{"compound": "Ru2LaSrGe2", "space_group": "P4mm, no. 99", "method": "PBEsol+DMFT", "computed band-gap energy [eV]": 0.00}
{"compound": "D019 SnTi3", "method": "HSE12s", "computed band-gap energy [eV]": 0.00}
{"compound": "PbSi4C", "space_group": "Imm2, no. 44", "method": "DFT (PBEsol)", "remark": "without LO-TO splitting", "highest-frequency Γ mode without LO–TO splitting [cm^-1]": 653}
{"compound": "Ba2CaSiO", "space_group": "C2/m", "method": "DFT (PBEsol)", "compression modulus [GPa]": 44}
{"compound": "Ti3NbC2N2", "space_group": "Cmmm", "method": "optB88-vdW", "remark": "doubtful: it includes the strain energy of another functional's geometry", "formation energy from the elements [eV atom⁻¹]": -1.38}
{"compound": "InAl3Sb2As2", "space_group": "P3m1", "method": "r2SCAN meta-GGA", "formation energy from the elements [eV atom⁻¹]": -0.34}
{"compound": "Cr3Si", "space_group": "Fm-3m, no. 225", "method": "SevenNet-0 (machine-learned potential)", "remark": "without LO-TO splitting", "highest-frequency Γ mode without LO–TO splitting [cm^-1]": 319}
{"compound": "ordered Sc0.625Ga0.375N", "space_group": "Immm, no. 71", "method": "r2SCAN meta-GGA", "formation energy from the elements [eV atom⁻¹]": -1.37}
{"compound": "NaCl-type GaAs", "method": "DFT (PBEsol)", "remark": "without LO-TO splitting", "highest-frequency Γ mode without LO–TO splitting [cm^-1]": 128, "experiment": "GaAs (F-43m): highest zone-centre phonon = 268.2 cm⁻¹ (far-infrared ellipsometry)"}
{"compound": "ZnSe", "space_group": "R3m, no. 160", "system": "at the lattice parameters of ZnS", "method": "HSE06 hybrid DFT", "computed minimum direct band gap [eV]": 3.182, "experiment": "unstrained ZnSe (F-43m): band gap = 2.58 eV (298 K, direct)"}
{"compound": "InGeTe", "space_group": "C2/m, no. 12", "method": "r2SCAN+rVV10", "cell parameter a [Å]": 7.257, "unit cell dimension b [Å]": 4.193, "c [Å]": 12.49, "density ρ [g/cm³]": 5.609, "average nearest-neighbor distance ⟨dNN⟩ [Å]": 2.657, "mean Ge–neighbor distance (4 nearest neighbors) [Å]": 2.557}
{"compound": "PtAgAs", "space_group": "F-43m, no. 216", "method": "r2SCAN meta-GGA", "atomic volume [Å3/atom]": 19.2}
{"compound": "GaRaO6I", "space_group": "P312, no. 149", "method": "DFT (PBEsol)", "CBM effective mass [mₑ]": 0.49}
{"compound": "Na2S2O5", "space_group": "P21/m", "method": "MACE-MPA-0 (machine-learned potential)", "atomic volume [Å3/atom]": 15.1, "experiment": "Na2S2O5 (P21/c): volume = 14.71 Å³/atom (153 K, diffraction)"}
{"compound": "rocksalt SrO", "space_group": "Fm-3m, no. 225", "system": "sheared by +3.6% between the [001] and [110] axes", "method": "PET-OMAD-S (machine-learned potential)", "strain-induced change in total energy [meV/atom]": 3.547, "shearing stress [GPa]": 1.876}
{"compound": "HfSe2IBr", "space_group": "C2, no. 5", "method": "HSE06+D3(BJ)", "atomic volume [Å3/atom]": 28.2}